Calculated properties

GGA-PBEsol predicts that monoclinic PtTa3Si4 (space group #6) (+1% isotropic strain within the (001) plane) has a lattice constant a of 5.089 Å, a lattice constant b of 3.917 Å, a c-axis length of 6.163 Å, a volumetric mass density of 11.65 g/cm³, an average nearest-neighbor distance of 2.483 Å and a shortest center-to-vertex distance in the Pt coordination polyhedron of 2.393 Å. GGA-PBEsol gives orthorhombic Ni2CoSi6 (space group #71) (+0.75% isotropic strain within the (001) plane) a lattice constant a of 3.812 Å, a lattice constant b of 5.372 Å, a c-axis length of 11.29 Å, a volumetric mass density of 4.953 g/cm³, an average nearest-neighbor distance of 2.307 Å and a shortest center-to-vertex distance in the Ni coordination polyhedron of 2.321 Å. r²SCAN predicts that Ru9Pt (space group P-6m2) (at 3 GPa) has a lattice constant a of 2.703 Å, a c-axis length of 21.43 Å, a volumetric mass density of 13.53 g/cm³, an average nearest-neighbor distance of 2.620 Å, a shortest center-to-vertex distance in the Ru coordination polyhedron of 2.586 Å and a distance from Ru to its farthest first-shell neighbor of 2.765 Å. GGA-PBEsol gives tetragonal Ga3Co (space group #136) a lattice constant a of 6.168 Å, a c-axis length of 6.352 Å, a volumetric mass density of 7.369 g/cm³, an average nearest-neighbor distance of 2.341 Å, a shortest center-to-vertex distance in the Ga coordination polyhedron of 2.337 Å and a distance from Ga to its farthest first-shell neighbor of 2.849 Å. Experiment gives it a = 6.26, c = 6.48 Å (Ga3Co type, tP16). GGA-PBEsol predicts that TaWGeSi3 (space group Amm2) has a lattice constant a of 4.611 Å, a lattice constant b of 4.612 Å, a c-axis length of 8.062 Å, a volumetric mass density of 10.10 g/cm³ and an average nearest-neighbor distance of 2.652 Å. r²SCAN predicts that monoclinic W2NbTaO8 (space group #6) (uniaxial [001] strain of +2%) has a lattice constant a of 4.893 Å, a lattice constant b of 2.762 Å, a c-axis length of 10.14 Å, a volumetric mass density of 9.326 g/cm³, an average nearest-neighbor distance of 1.985 Å and a shortest center-to-vertex distance in the Nb coordination polyhedron of 2.019 Å. GGA-PBEsol predicts that LuNi5 (space group P6/mmm) (+1.2% biaxial strain in the (11-20) plane) has a lattice constant a of 4.792 Å, a c-axis length of 3.944 Å, a volumetric mass density of 10.02 g/cm³, an average nearest-neighbor distance of 2.442 Å, a shortest center-to-vertex distance in the Ni coordination polyhedron of 2.358 Å and a distance from Ni to its farthest first-shell neighbor of 2.417 Å. Measurements on unstrained LuNi5 (P6/mmm) find a = 4.834, c = 3.969 Å (diffraction). GGA-PBEsol predicts that orthorhombic PbHg4SiP4 (space group #38) (at 1 GPa) (remark: doubtful) has a lattice constant a of 9.526 Å and a c-axis length of 14.80 Å. GGA-PBE gives hexagonal ZrSiC2 (space group #186) (-0.75% isotropic strain within the (0001) plane) a lattice constant a of 3.289 Å, a c-axis length of 11.35 Å, a volumetric mass density of 4.479 g/cm³, an average nearest-neighbor distance of 1.979 Å, a shortest center-to-vertex distance in the Si coordination polyhedron of 1.907 Å and a distance from Si to its farthest first-shell neighbor of 1.981 Å. GGA-PBEsol predicts that SnS2 (space group P42/mnm) has a lattice constant a of 6.060 Å, a c-axis length of 3.787 Å, a volumetric mass density of 4.367 g/cm³ and an average nearest-neighbor distance of 2.516 Å. In the lab, SnS2 (hexagonal, P-3m1) shows a density of 4.51 g/cm³. GGA-PBE predicts that hexagonal Hf3P2S3 (space group #189) (+1% isotropic strain within the (0001) plane) has a lattice constant a of 7.184 Å, a c-axis length of 3.548 Å, a volumetric mass density of 7.263 g/cm³, an average nearest-neighbor distance of 2.582 Å, a shortest center-to-vertex distance in the Hf coordination polyhedron of 2.502 Å and a distance from Hf to its farthest first-shell neighbor of 2.822 Å. GGA-PBE predicts that La2NiIn5Ga5 (space group I-4m2) (-0.8% biaxial strain in the (001) plane) has a lattice constant a of 4.574 Å, a c-axis length of 29.31 Å, a volumetric mass density of 6.818 g/cm³, an average nearest-neighbor distance of 2.776 Å, a shortest center-to-vertex distance in the Ni coordination polyhedron of 2.606 Å and a distance from Ni to its farthest first-shell neighbor of 2.607 Å. GGA-PBEsol predicts that cubic HfSnO3 (space group #221) (at 6 GPa) has a lattice constant a of 4.052 Å, a volumetric mass density of 8.614 g/cm³, an average nearest-neighbor distance of 2.194 Å, a shortest center-to-vertex distance in the Hf coordination polyhedron of 2.026 Å, a distance from Hf to its farthest first-shell neighbor of 2.026 Å and a relative volume change of -3.036 %. PBE+D3(BJ) gives monoclinic ReMo3S8 (space group #6) (-0.8% isotropic strain within the (001) plane) a lattice constant a of 5.419 Å, a lattice constant b of 3.113 Å, a c-axis length of 12.18 Å, a volumetric mass density of 5.969 g/cm³, an average nearest-neighbor distance of 2.388 Å and a shortest center-to-vertex distance in the Mo coordination polyhedron of 2.391 Å. GGA-PBE gives tetragonal AlNi6Ru (space group #123) (uniaxial [110] strain of +0.8%) a lattice constant a of 5.075 Å, a c-axis length of 3.602 Å, a volumetric mass density of 8.596 g/cm³, an average nearest-neighbor distance of 2.534 Å, a shortest center-to-vertex distance in the Ni coordination polyhedron of 2.533 Å and a distance from Ni to its farthest first-shell neighbor of 2.554 Å. GGA-PBE gives hexagonal InMnCr4 (space group #186) a lattice constant a of 4.839 Å and a c-axis length of 7.907 Å.